First-principles data

PW91 gives ordered Cd0.2Zn0.8S (R3m) a V/N of 21.5 Å^3/atom.
DFT (PBEsol) predicts that ordered Mg0.8Cd0.2O (Immm) has a V/N of 10.2 Å^3/atom.
DFT (PBE) predicts that NbO4V (Cmmm) (+2% biaxial strain in the (100) plane) has an a-axis lattice constant of 6.575 Å, a cell parameter along the b axis of 6.865 Å, a lattice parameter c of 3.062 Å, a mass per unit volume of 4.994 g/cm^3, a ⟨dNN⟩ of 2.010 Å and a minimum first-shell coordination distance d_min of V of 2.000 Å.
DFT (PBEsol) predicts that antiperovskite BPbSc3 has a VRH shear modulus G of 71.13 GPa, an E_VRH of 167.0 GPa, a C11 of 201.1 GPa, a C12 of 27.62 GPa, a C44 of 62.27 GPa and a VRH Poisson's ratio of 0.174.
r2SCAN meta-GGA gives In3V3N8 (P-6) a hole effective mass mh* harmonically averaged over directions of 0.959 m_e.
DFT (PBE) gives CaMg2Sb2 (P-3m1) (+1% uniaxial strain along [11-20], other dimensions held) a lowest optical phonon frequency at Γ (imaginary shown as negative) of 73.79 cm⁻¹, a mean high-frequency relative permittivity of 10.70 and a n∞ (orientational average) of 3.272.
PW91 predicts that PtPdF8 (C2) (remark: doubtful: it includes the strain energy of another functional's geometry) has a heat of formation of -1.24 eV atom⁻¹.
rev-vdW-DF2 gives PtTe2 (P-3m1) a V/N of 25.1 Å^3/atom. In the lab, it shows a volume of 24.43 Å³/atom (diffraction).